First-principles data

crystal & symmetry & case & theory & remark & result & expt. \\
\hline
LiScS2 & P3m1 & - & HSE06 & - & theoretical widest gap in the density of states around E_F 1.565 eV; theoretical energy gap between occupied and unoccupied states 1.565 eV & - \\
Ga₃InS₄ & P3m1 & Zn_Ga center (site 2 of 3), 1 out of 12 & PBE+D3(BJ) & doubtful: the moment doesn't fit the electron count, so bands are partly filled on this k-mesh & total magnetization of the cell 0.561 μB; highest spin magnetic moment among all atomic sites 0.042 μB & - \\
t-HfO₂ & - & (100) facet, 10.8 Å thick film & HSE06 & doubtful: the cells may differ in a second way, such as a distortion that only some of them made, so their differences needn't come from the stated change & electron affinity (EA) 1.53 eV & HfO2 (phase not stated): electron affinity 2.7 eV \\
TiHfSr₂O₆ & I4/m & - & PBEsol & - & highest phonon frequency at q = 0 for the cell used in the calculation 822.4 cm⁻¹ & - \\
3C-SiC & - & - & PBEsol & - & ΔE_mix vs. Fd-3m C and Fd-3m Si -273.5 meV per atom & - \\
Mo3WS12 & P4 & - & r2SCAN+D3(BJ) & - & CBM effective mass 0.39 m0 & - \\
AlPO4 & I-4 & - & PBEsol & - & harmonic mean of the directional hole effective masses 4.889 m0 & - \\
CuP₂ & P2₁/c & - & r2SCAN & - & lattice constant a 5.769 Å; lattice constant b 4.792 Å; unit cell dimension c 7.506 Å; density ρ 4.348 g/cc; mean nearest-neighbor separation 2.214 Å; lattice angle β of the conventional cell 112.5 ° & a = 5.8, b = 4.806, c = 7.526 Å (X-ray diffraction, on the paper's own axes), density 4.2 g/cm³ \\